When Pt2Ni3Sn4 in P3m1 is calculated with DFT (PBEsol), the elastic constant C33 is 268.5 GPa, the elastic constant C44 is 60.03 GPa, the Poisson's ratio (Hill average) is 0.326, the longitudinal speed of sound in a polycrystal is 4.431 km/s, the transverse speed of sound in a polycrystal is 2.252 km/s and the elastic Debye temperature is 291.1 K.

We ran DFT (PBEsol) on Cu$_3$SbSe$_4$ in No. 121 (+1% uniaxial strain along [001]) and found that its density of states within about 0.2 eV of the Fermi level is 0.332 states/eV per atom, its energy relative to the unstrained cell is 0.200 meV/atom and its uniaxial stress, positive in tension is 0.395 GPa.

Experimentally, Cu3As2O8 (P21/c) has a volume of 11.89 Å³/atom (diffraction). We ran DFT (r2SCAN) on Cu$_3$As$_2$O$_8$ in No. 2 (remark: not the ground state) and found that its volume is 11.8 Å³/atom.

When ordered Mg$_{0.5}$Zn$_{0.5}$Se in No. 26 is calculated with hybrid DFT (HSE06), the calculated band gap is 2.95 eV.

We ran DFT (PBEsol) on zinc peroxide in No. 141 and found that its density of states within about 0.2 eV of the Fermi level is 1.075 states/eV per atom and its energy relative to the Pa-3 structure is 564.1 meV/atom.

When ordered Al$_2$Te$_{1.5}$S$_{1.5}$ in No. 8 is calculated with vdW-DF-C09, the energy of formation is -0.83 eV/atom.

We ran MACE-MPA-0 (machine-learned potential) on Li2MgSnSe4 in I-4 and found that its shear modulus (Hill average) is 13.71 GPa, its Young's modulus (Hill average) is 35.17 GPa, its elastic constant C11 is 35.78 GPa, its elastic constant C12 is 18.79 GPa, its elastic constant C13 is 23.49 GPa and its elastic constant C33 is 42.41 GPa.

We ran DFT (PBEsol) on YHfZr$_6$Cu$_4$ in No. 107 and found that its density of states within about 0.4 eV of the Fermi level is 0.691 states/eV per atom, its shear modulus (Hill average) is 48.73 GPa, its Young's modulus (Hill average) is 127.4 GPa, its elastic constant C11 is 158.3 GPa, its elastic constant C12 is 85.63 GPa and its elastic constant C13 is 87.52 GPa.

When inverse Heusler Mn$_2$CoAl in No. 216 (+1.8% shear strain between [110] and [001]) is calculated with DFT (LDA) (remark: doubtful), the largest spin moment on one atom is 2.183 μB.

When SrCaFeH6 in F-43m is calculated with DFT (PBEsol) (remark: doubtful), the mean electronic relative permittivity is 4.759 and the long-wavelength refractive index (mean over directions) is 2.182.

We ran SevenNet-l3i5 (machine-learned potential) on TiMoIrO$_9$ in No. 99 (remark: without LO-TO splitting) and found that its top optical phonon is 877 cm-1.

We ran DFT (PBEsol) on lanthanum gallate in No. 74 and found that its shear modulus (Hill average) is 71.73 GPa, its Young's modulus (Hill average) is 189.8 GPa, its Poisson's ratio (Hill average) is 0.323, its longitudinal speed of sound in a polycrystal is 6.139 km/s and its transverse speed of sound in a polycrystal is 3.139 km/s.

We ran rev-vdW-DF2 on TeOI$_2$ in No. 14 (at 1 GPa) and found that its volume is 30.2 Å³/atom.

We ran rev-vdW-DF2 on VSn2PtS8 in P2/m (-1.2% uniaxial strain along [100]) and found that its lattice constant a is 6.151 Å, its lattice constant b is 3.567 Å, its lattice constant c is 11.18 Å, its density is 5.008 g/cm³, its mean distance to the nearest neighbour is 2.483 Å and its shortest distance from Sn to its first shell of neighbours is 2.554 Å.

When MgY$_2$Zn$_2$Cd$_2$ in No. 2 (P-1 order with 43% unlike pairs) is calculated with PET-OMat-S (machine-learned potential), the shear modulus (Hill average) is 19.77 GPa, the Young's modulus (Hill average) is 53.04 GPa, the highest zone-centre vibration of the computed cell is 268.8 cm⁻¹, the energy relative to the C2/m order is 17.95 meV/atom, the Poisson's ratio (Hill average) is 0.341 and the longitudinal speed of sound in a polycrystal is 3.747 km/s.

When La$_2$YCu$_3$O$_6$ in No. 12 (+1.5% biaxial strain in the (001) plane) is calculated with DFT (LDA), the hole mass (harmonic mean over directions) is 1.655 m_e.

When Pb$_2$HfSe$_4$ in No. 139 is calculated with PET-MAD-S 1.6 (machine-learned potential) (remark: without LO-TO splitting), the top optical phonon is 235 cm-1.

We ran DFT (PBEsol) on Rh$_2$Cu$_7$ in No. 162 and found that its elastic constant C33 is 334.1 GPa, its elastic constant C44 is 59.85 GPa, its Poisson's ratio (Hill average) is 0.327, its longitudinal speed of sound in a polycrystal is 5.422 km/s, its transverse speed of sound in a polycrystal is 2.748 km/s and its elastic Debye temperature is 401.4 K.

When VGaF$_3$ in No. 221 (+2% biaxial strain in the (001) plane) is calculated with hybrid DFT (HSE06), the volume is 14.7 Å³/atom.

We ran HSEsol on Y2Au4In3 in P-3m1 and found that its density of states within about 0.2 eV of the Fermi level is 0.287 states/eV per atom.

We ran DFT (PBEsol) on Cs$_3$BiAs$_6$Se$_{12}$ in No. 147 and found that its calculated band gap is 1.37 eV.

When In3Al3Sb2As4 in P3m1 is calculated with MACE-MPA-0 (machine-learned potential), the energy of formation is -0.25 eV/atom.

When PdAuIn$_4$ in No. 123 is calculated with DFT (LDA), the calculated band gap is 0.00 eV.

We ran PBEsol+SOC on CsRb2MnO4 in I-42m (at 1.5 GPa) and found that its largest spin moment on one atom is 1.568 μB and its largest orbital moment on one atom, in size is 0.032 μB.